Ba2HfPbO6 (P4/mmm)
functional: HSE06@PBE
calculated direct gap Eg,dir: 2.181 eV

BaSrTiHfO6 (I-4, no. 82), +2% biaxial strain in the (110) plane, other dimensions held
functional: HSE
calculated direct gap Eg,dir: 3.951 eV

Al2PBi (R3m)
functional: r²SCAN
remark: doubtful: the gap is so narrow that the bands may be crossed or inverted
calculated direct gap Eg,dir: 0.092 eV

tetraphosphorus pentasulfide (P21/m, no. 11), +1.8% shear strain between [100] and [010]
functional: PBE0@PBE
calculated direct gap Eg,dir: 3.886 eV

indium trifluoride (P-3m1, no. 164)
functional: r²SCAN
calculated direct gap Eg,dir: 4.648 eV
experiment: InF3 (R-3c): band gap 8.2 eV

zincblende Si0.5Ge0.5 (F-43m, no. 216)
functional: GW (G0W0 from PBE)
calculated direct gap Eg,dir: 2.566 eV

hafnium(IV) sulfide (P42/nmc, no. 137)
functional: HSE06@PBE
calculated direct gap Eg,dir: 1.619 eV

MgCd2ZnS4 (P3m1, no. 156), +1.5% biaxial strain in the (0001) plane
functional: r2SCAN+D3(BJ)
calculated direct gap Eg,dir: 2.131 eV

ilmenite-type MgGeO3 (R-3)
functional: HSE06@PBE
calculated direct gap Eg,dir: 5.450 eV
experiment: MgGeO3 (Pbca): optical gap 5.68 eV (polycrystal, 295 K, diffuse reflectance)

InAl5As6 (P3m1), +3.6% shear strain between [1-100] and [11-20]
functional: MS2
calculated direct gap Eg,dir: 1.439 eV

ordered Hf0.25Zr0.75Se2 (P-4m2, no. 115), at 0.5 GPa
functional: PBE0@PBE
remark: doubtful: the step to a band edge, which was taken from another method's bands, may not hold here
calculated direct gap Eg,dir: 1.892 eV

Pb3ZrSn2O9 (P4mm, no. 99), on the lattice of Pb3ZrTi2O9
functional: r²SCAN
calculated direct gap Eg,dir: 3.340 eV